Ge5SiN8 (R-3m); DFT-LDA (remark: doubtful: it includes the strain energy of another functional's geometry); energy of formation: -0.48 eV per atom
o-hafnium(IV) oxide (Pca2₁, No. 29), (001) in-plane biaxial strain of -1%; GGA-PBEsol; mean electron mass: 1.92 electron masses
Ga₂TeSe (P3m1, No. 156), (0001) in-plane biaxial strain of +2.4%; MACE-MPA-0+D3(BJ) (machine-learned potential); volume: 27.8 Å³ per atom
WSe3 (P-421m); GGA-PBE; volume: 43.5 Å³ per atom
SnPtTe₄ (P2/m, No. 10), under uniaxial strain of -1.2% in the [010] direction; GGA-PBEsol; volume: 26.9 Å³ per atom
strontium zirconium trioxide (SrZrO₃) (Cm, No. 8), same cell size and shape as CaZrO₃; GGA-PBE (remark: doubtful); hole mass (harmonic mean over directions): 3.470 m_e
TaVSi₄ (P2, No. 3), (001) in-plane biaxial strain of +3%; r2SCAN meta-GGA; density of states within about 0.4 eV of the Fermi level: 0.385 states/eV per atom
WVS₂Te₂ (P3m1, No. 156), (0001) in-plane biaxial strain of +4.5%; PBE+D3(BJ); strain normal to the (0001) plane: -1.607 %
In₂Ga₃N₂As₃ (Imm2, No. 44); PET-OMAD-S (machine-learned potential); shear modulus (Hill average): 39.66 GPa; Young's modulus (Hill average): 103.2 GPa; Poisson's ratio (Hill average): 0.301; Vickers hardness (empirical estimate): 5.988 GPa; longitudinal speed of sound in a polycrystal: 4.850 km/s; transverse speed of sound in a polycrystal: 2.589 km/s
hexagonal La2O3 (P-3m1), +1.6% biaxial strain in the (0001) plane; r2SCAN meta-GGA; calculated smallest direct gap: 4.364 eV [expt.: La2O3 (C-form, Ia-3): optical gap 5.6 eV (film, onset of strong absorption, UV absorption edge)]
LiRh₃ (Imm2, No. 44); GGA-PBE; volume: 13.6 Å³ per atom
BaSrZr₂O₆ (P4/mmm, No. 123); r2SCAN meta-GGA; energy relative to the Pmm2 structure: 0.06 meV/atom
Ga₂AlP₂As (P3m1, No. 156); PET-OMat-S (machine-learned potential); shear modulus (Hill average): 45.08 GPa; Young's modulus (Hill average): 111.8 GPa; elastic constant C11: 139.2 GPa; elastic constant C12: 41.67 GPa; elastic constant C13: 33.27 GPa; elastic constant C33: 149.9 GPa
GaFeO₃ (Pm-3m, No. 221); PBE+U; net moment: 0.78 μB per atom [expt.: GaFeO3 (orthorhombic Pc2_1n, Pna21): saturation moment per atom 0.09 μB (ceramic, 5 K, vibrating sample magnetometry)]
D1a MoNi₄, (001) in-plane biaxial strain of +0.5%; GGA-PBE; strain normal to the (001) plane: -0.622 %
TiNb3O8 (Immm); r2SCAN meta-GGA; lattice constant a: 5.940 Å; lattice constant b: 6.728 Å; lattice constant c: 6.878 Å; density: 5.493 g/cm³; mean distance to the nearest neighbour: 1.978 Å; shortest distance from Ti to its first shell of neighbours: 1.924 Å
Zr2Si3C4Ge (R3m); rev-vdW-DF2; density: 4.656 g/cm³; mean distance to the nearest neighbour: 2.011 Å; lattice constant a: 3.197 Å; lattice constant c: 46.83 Å; mean distance from the Zr site to its first shell of neighbours: 2.151 Å
ZrTiS₂Se₂, nanosheet, uniaxial ε = +0.5% along the shortest lattice translation; GFN1-xTB (tight binding); energy relative to the unstrained cell: 0.157 meV/atom; uniaxial stress, positive in tension: 0.233 N/m
HfZrTa₂Se₈ (P2/m, No. 10); PBE+D3(BJ); mean distance from the Se site to its 3 nearest neighbours: 2.635 Å
Sr₂Gd₂Pd₅P₅ (Cmcm, No. 63); PBE+U; net moment: 0.00 μB per atom
NbWSe₄ (P-3m1, No. 164); rev-vdW-DF2; energy of formation: -0.70 eV per atom
lithium vanadium disulfide (LiVS₂) (C2/m, No. 12); GGA-PBEsol; density: 3.504 g/cm³; mean distance to the nearest neighbour: 2.410 Å; lattice constant a: 5.748 Å; lattice constant b: 3.291 Å; lattice constant c: 6.112 Å; β of the conventional cell: 90.09 °
SrPbTi₂O₆ (Pmm2, No. 25), +1.5% shear deformation between [001] and [100]; GGA-PBEsol; static permittivity: 135.2 [expt.: unstrained SrPbTi2O6 (alloy, P4mm): static permittivity 813 (298 K, dielectric measurement at 100 Hz)]
rhombohedral moly disulfide; rVV10; lattice constant a: 3.218 Å; lattice constant c: 18.52 Å; density: 4.800 g/cm³; mean distance to the nearest neighbour: 2.435 Å [expt.: a = 3.17, c = 18.38 Å (3-layer polytype), density 5.0098 g/cm³ (3R, single crystal)]
W₂SSe₃ (Pmn2₁, No. 31), (001) in-plane biaxial strain of -0.75%; GFN1-xTB (tight binding) (remark: doubtful); mean electron mass: 0.56 electron masses
WTi3Si4 (Pm); GGA-PBE; density of states within about 0.2 eV of the Fermi level: 0.583 states/eV per atom
NdNi₃C (Pm-3m, No. 221), under an applied pressure of 3 GPa; GGA-PBEsol; density of states within about 0.2 eV of the Fermi level: 1.862 states/eV per atom; spin polarisation near the Fermi level: 65.09 %; largest spin moment on one atom: 2.887 μB
Pt₇NiGe₃Si₅ (Pm, No. 6); GGA-PBE; density of states within about 0.4 eV of the Fermi level: 0.279 states/eV per atom
Y₂Sc₅AlN₈ (P4/mmm, No. 123); r2SCAN meta-GGA; elastic constant C13: 114.7 GPa; elastic constant C33: 411.3 GPa; elastic constant C44: 157.2 GPa; Poisson's ratio (Hill average): 0.203; longitudinal speed of sound in a polycrystal: 9.184 km/s; transverse speed of sound in a polycrystal: 5.606 km/s
SnSi₄C₅ (R3m, No. 160); DFT-LDA (remark: without LO-TO splitting); top optical phonon: 931 cm⁻¹
Ba₃Sr₃Sn₂S₂ (P-4m2, No. 115); GGA-PBE; density: 4.045 g/cm³; mean distance to the nearest neighbour: 3.136 Å; lattice constant a: 5.859 Å; lattice constant c: 11.68 Å; mean distance from the Sn site to its 12 nearest neighbours: 4.138 Å
Ti₄RuNi₃Si₄ (Pm, No. 6); r2SCAN meta-GGA; mean distance from the Ru site to its 12 nearest neighbours: 2.665 Å